Calculated properties

SnTiC2 in P-4m2; GGA-PBE; electron effective mass 0.37 electron masses
LiK3Br4 in Pm-3m; PBE+D3; bulk modulus 17 GPa
ZnMgO2 in P4/mmm, (110)-plane biaxial strain: +1.6%; GGA-PBEsol; lowest optical phonon at the zone centre (negative if imaginary) 164.1 cm⁻¹; mean lattice thermal conductivity at 300 K 13.71 W/(m K); lattice thermal conductivity across the c axis at 300 K 14.38 W/(m K); lattice thermal conductivity along the c axis at 300 K 12.37 W/(m K); mean lattice thermal conductivity at 300 K with a single isotope of each element 14.01 W/(m K)
Pb in Fm-3m; GGA-PBEsol; lattice constant a 4.926 Å; density 11.51 g/cm³; mean distance to the nearest neighbour 3.483 Å; vs measured: a = 4.95 Å (fcc (A1), 293 K, 99.99% purity, X-ray diffraction), density 11.4 g/cm³ (fcc, 293 K)
SnPdZr in F-43m; LDA; electron effective mass 0.53 electron masses
tetragonal TiPbO3 in P4mm, (001)-plane biaxial strain: -1%; vdW-DF2; hole mass (harmonic mean over directions) 0.516 m_e
Heusler Ga2RhLi; GGA-PBEsol (remark: without LO-TO splitting); highest zone-center phonon 396 cm⁻¹
rock-salt SrSe in Fm-3m, -2.4% uniaxial strain along [110]; PBEsol on HSE06 bands with spin–orbit coupling; electron mobility at 300 K (mean over directions) 56.08 cm²/(V s); electron mobility at 300 K (along the stress) 56.81 cm²/(V s); electron mobility at 300 K (across the stress, on average) 55.72 cm²/(V s)
wurtzite AlN in P63mc, +0.75% uniaxial strain along [11-20]; GGA-PBEsol; lattice constant a 3.115 Å; lattice constant c 4.981 Å; density 3.236 g/cm³; mean distance to the nearest neighbour 1.894 Å; shortest distance from N to its first shell of neighbours 1.894 Å; longest distance from N to its first shell of neighbours 1.905 Å; vs measured: unstrained AlN (hexagonal, P63mc): a = 3.11, c = 4.979 Å, density 3.255 g/cm³ (298 K)
L21 AlRu2Nb; PET-OMAD-S (machine-learned potential); formation energy -0.64 eV per atom
α-Ta2C in P-3m1, -3.6% (0001) biaxial strain, out-of-plane dimension fixed; GGA-PBEsol (remark: doubtful); mean Fermi velocity 3.928 10⁵ m/s
3C-SiC in F-43m, +1.6% uniaxial strain along [110]; LDA; volume 10.3 Å³ per atom; vs measured: unstrained SiC (F-43m): volume 10.35 Å³/atom (diffraction)